Computed values

Cu2CdSnTe4 in I-42m, -1.2% biaxial strain in the (110) plane by hybrid DFT (HSE06) → theoretical band gap 0.61 eV
Y4InGaN2 (yttrium indium gallium nitride) in P-6m2 by r²SCAN+SOC → density of states within about 0.2 eV of the Fermi level 0.505 states/eV per atom
NaHTe in P2_1/m by hybrid DFT (HSE06) → transverse speed of sound in a polycrystal 1.297 km/s, elastic Debye temperature 149.2 K
Sb2STe2 in P2/m, -2% uniaxial strain along [010] by B3PW91 → theoretical smallest direct gap 1.091 eV, median energy of the optical transitions 2.624 eV
rhombohedral perovskite lanthanum aluminate by r²SCAN0 → theoretical band gap 6.63 eV [observed: band gap = 5.6 eV (single crystal, optical measurement)]
Al4PAs3 in Amm2 by PBEsol+D3(BJ) → theoretical smallest direct gap 1.366 eV
Ni-Sn-Al compound Ni7SnAl4 in P-3m1 by hybrid DFT (HSE06) → theoretical band gap 0.00 eV
SrCu2O2 (strontium copper oxide) in I4_1/amd, +1% biaxial strain parallel to (001) by DFT (PBEsol) → hole mass (harmonic mean over directions) 0.707 m_e, energy relative to the unstrained cell 0.670 meV/atom, mean in-plane stress, positive in tension 0.932 GPa
sulfur dioxide in Aea2, uniaxially strained by +2% along [010] by B1WC → theoretical band gap 4.45 eV
Cs2HfF4Cl2 in C2/m by PET-MAD-S 1.6 (machine-learned potential) → lowest optical phonon at the zone centre (negative if imaginary) 28.69 cm⁻¹
Eu-Hg-Pb compound EuHgPb in P6_3mc by PBEsol+U → theoretical band gap 0.00 eV
Zr3Ta4C7 (zirconium tantalum carbide) in R3m, -1.5% biaxial strain parallel to (0001) by MACE-MPA-0 (machine-learned potential) → volume 11.7 Å³/atom
Ti-Ni-Pt compound TiNi2Pt in P4/mmm, -3% biaxial strain parallel to (001) by DFT (PBEsol) → volume 12.1 Å³/atom
M'-yttrium tantalate in P2/c, +2.4% shear deformation between [100] and [010] by DFT (r2SCAN) → energy relative to the unstrained cell 1.637 meV/atom, shear stress 1.779 GPa
CIN in Pmmn by HISS → theoretical band gap 5.44 eV
Zr-Ru-Mn-Al compound ZrRuMnAl in F-43m, uniaxially strained by -1.6% along [001] by DFT (PBEsol) → magnetic moment 0.49 μB/atom